Simulation summary

[DFT-PBE] NbReS2Se2 (R3m), at 1 GPa: electronic DOS in a window of about ±0.2 eV centered on the Fermi energy = 0.549 states/eV per atom
[r²SCAN+rVV10] CrMoB8 (C2/m), (010)-plane biaxial strain: +3%: electronic DOS in a window of about ±0.2 eV centered on the Fermi energy = 0.077 states/eV per atom
[DFT (r2SCAN)] CAsH6F, sheet: distance between the outermost atomic planes = 2.694 Å, unit-cell parameter a = 5.330 Å, ⟨dNN⟩ (As site, 3-fold coordination) = 1.551 Å
[DFT-PBE] anatase-type ZrO2 (I41/amd), (001)-plane biaxial strain: +1.5%: theoretical energy gap = 3.73 eV [experiment: ZrO2 (phase not stated): band gap 5.8 eV (gate oxide)]
[PBE+D4] S (P3121) (remark: without LO-TO splitting): ω_max(Γ) = 458 cm⁻¹ [experiment: S (Fddd): highest zone-centre phonon 476.8 cm⁻¹ (vibrational spectroscopy below 20 K)]
[DFT-PBEsol] PtInAl (F-43m), +3.6% biaxial strain in the (001) plane: calculated density = 9.308 g cm⁻³, mean NN distance = 2.696 Å, d_min(Pt–first shell) = 2.696 Å, maximum distance from Pt to its first-shell neighbors = 2.696 Å, strain component in the direction normal to (001) = -4.013 %
[SCAN] WN (P63mc): electronic DOS in a window of about ±0.2 eV centered on the Fermi energy = 0.633 states/eV per atom, mean carrier speed at the Fermi energy = 4.337 10⁵ m/s
[SevenNet-0 (machine-learned potential)] Co4InBi (P-6m2): C11 = 101.0 GPa, C12 = 204.6 GPa, C13 = 78.81 GPa, C33 = 247.5 GPa, C44 = 9.81 GPa
[PET-OMat-S (machine-learned potential)] YInGaAs3 (C2/m): enthalpy of formation = -0.39 eV/atom
[MACE-MPA-0 (machine-learned potential)] HfCo3P2 (P6/mmm): G_VRH = 103.6 GPa, Hill-averaged Young's modulus = 270.1 GPa, C11 = 372.4 GPa, C12 = 160.2 GPa, C13 = 145.1 GPa, C33 = 423.8 GPa
[DFT-PBEsol] InAlS3 (R-3): Debye temperature (elastic) = 368.4 K
[DFT-PBEsol] LaScSi2O7 (C2), under an applied pressure of 16 GPa (remark: doubtful): hole effective mass (harmonic mean over directions) = 1.998 m₀
[DFT (r2SCAN)] SnSi2 (I-4m2), (110)-plane biaxial strain: -1.6% (remark: without LO-TO splitting): ω_max(Γ) = 450 cm⁻¹
[DFT-PBE] NaMnH3 (Pm-3m) (remark: not the ground state): total magnetic moment per atom = 0.00 μB/atom
[DFT (r2SCAN)] 1T-PtTe2: electronic DOS in a window of about ±0.2 eV centered on the Fermi energy = 0.396 states/eV per atom, mean carrier speed at the Fermi energy = 5.983 10⁵ m/s
[PET-OMat-S (machine-learned potential)] Ga5InN6 (Cm): mean atomic volume = 12.4 Å^3/atom
[DFT-PBEsol] SrYIr4C4 (F222): enthalpy of formation = 0.12 eV/atom
[DFT-PBE] NbC (F-43m): mean atomic volume = 14.1 Å^3/atom [experiment: NbC (Fm-3m): volume 11.16 Å³/atom (diffraction)]
[PW91] rock-salt NaBr, (001) in-plane biaxial strain of +4.5%, no out-of-plane cell relaxation: lowest zone-center optical phonon frequency (negative if imaginary) = 80.44 cm⁻¹
[optB88-vdW] TiNb3Al2C2 (P-3m1), (0001)-plane biaxial strain: +2%: theoretical energy gap = 0.00 eV
[DFT (r2SCAN)] BaAgVF6 (P-31c): total magnetic moment per atom = 0.22 μB/atom
[hybrid DFT (HSE06)] 3C-SiC: theoretical energy gap = 2.39 eV [experiment: band gap 2.4 eV (3C, 300 K)]
[vdW-DF-cx] ordered Ta0.5Nb0.5N (P-6m2): mean atomic volume = 10.6 Å^3/atom
[DFT-PBEsol] SrAg2Si2 (I4/mmm): electronic DOS in a window of about ±0.2 eV centered on the Fermi energy = 0.292 states/eV per atom